Crystal, Space group, System, Functional, Remark, Result, lab value
Ta3CN2, Amm2, -, LDA, -, cell volume per atom 11.3 A^3/atom, -
LuCuIn3, I4mm, -, r2SCAN, -, cell volume per atom 22.2 A^3/atom, -
PbHgSSe, P3m1, -, PBEsol, doubtful, "mean clamped-ion dielectric constant 13.02; lattice thermal conductivity at 300 K, averaged over x, y and z 1.053 W/(m K); phonon thermal conductivity perpendicular to the c-axis at 300 K 1.164 W/(m K); phonon thermal conductivity along the c-axis at 300 K 0.832 W/(m K); average lattice thermal conductivity of the isotopically pure crystal at 300 K 1.057 W/(m K); mean long-wavelength refractive index 3.608", -
Ni8N, Fm-3m, -, LDA (VWN), -, density of states within about 0.2 eV of the Fermi energy 1.444 states/eV per atom; spin polarisation of the electronic states near the Fermi level -38.45 %; largest single-site spin moment (m_max) 0.566 μ_B, -
reidite-type HfSiO4, -, -, PBEsol, -, "lowest Γ-point phonon frequency excluding acoustic modes (imaginary reported as negative) 148.6 1/cm; lattice thermal conductivity at 300 K, averaged over x, y and z 14.67 W/(m K); phonon thermal conductivity perpendicular to the c-axis at 300 K 16.40 W/(m K); phonon thermal conductivity along the c-axis at 300 K 11.22 W/(m K); average lattice thermal conductivity of the isotopically pure crystal at 300 K 14.75 W/(m K)", "HfSiO4 (I41/amd): thermal conductivity 13.3 W/(m K) (polycrystal, 97.6% dense, 303 K, laser flash and hot disk), thermal conductivity 11 W/(m K) (polycrystal, 295 K)"
GaInAs2, R-3m, -, PBEsol, -, ΔEf -0.05 eV atom⁻¹, -
CaB2SiS6, P1, -, evGW0@r2SCAN, -, computed smallest direct gap 4.545 eV, -
B2 RuAl, Pm-3m, +1% isotropic strain within the (110) plane, PBEsol, -, e-ph coupling constant 0.367; electron mean free path (EMFP) at 300 K 8.612 nm, -
TaAu5, C2/m, at 12 GPa, HISS+SOC, -, cell volume per atom 16.3 A^3/atom, -
Hf3Ti2SSe9, P3m1, -, r2SCAN+rVV10, -, lowest Γ-point phonon frequency excluding acoustic modes (imaginary reported as negative) 13.28 1/cm, -
MgTiZr2C, P4/mmm, -, r2SCAN, -, volumetric mass density 4.915 g/cm^3; ⟨dNN⟩ 2.400 Å; a 4.594 Å; cell parameter along the c axis 4.269 Å; average of the 2 shortest interatomic distances from the Ti site 2.135 Å, -
InAl4SbAs4, R3m, +0.5% isotropic strain within the (11-20) plane, HSE06, -, computed bandgap 1.26 eV, -